{"formula": "H4La2S2Sr", "sg": "I4/mmm", "xc": "r2SCAN", "volume [Å³ per atom]": 18}
{"formula": "HfPdSi", "sg": "P-62m", "xc": "PBEsol", "volume [Å³ per atom]": 16, "measured": "HfPdSi (Pnma): volume = 16.05 Å³/atom (diffraction)"}
{"formula": "AlNb2Ru3", "sg": "P4/mmm", "xc": "BEEF-vdW", "volume [Å³ per atom]": 15}
{"formula": "KLiS", "sg": "P63/mmc", "xc": "WC", "volume [Å³ per atom]": 22}
{"formula": "AuCuY2", "sg": "Fm-3m", "xc": "HISS", "volume [Å³ per atom]": 22}
{"formula": "Mg4ZnSe5", "sg": "R3m", "case": "at 3 GPa", "xc": "r2SCAN", "volume [Å³ per atom]": 24}
{"formula": "Ge3S3Se2Sn2", "sg": "R3m", "case": "at 2 GPa", "xc": "revPBE0", "remark": "doubtful: it relaxed to a cell whose proportions differ from the given one's by over 8%", "volume [Å³ per atom]": 23}
{"formula": "VHfS3Se", "sg": "P3m1", "xc": "LDA", "volume [Å³ per atom]": 19}
{"formula": "CoSiTl", "sg": "P21/m", "xc": "PBEsol", "volume [Å³ per atom]": 16}
{"formula": "shandite-type In2Ni3Se2", "case": "-0.75% biaxial strain in the (11-20) plane", "xc": "PBEsol", "volume [Å³ per atom]": 16}
{"formula": "Ni6SeTe3", "sg": "R3", "xc": "PBEsol", "volume [Å³ per atom]": 16}
{"formula": "N6TiZr5", "sg": "P-3m1", "xc": "r2SCAN", "volume [Å³ per atom]": 12}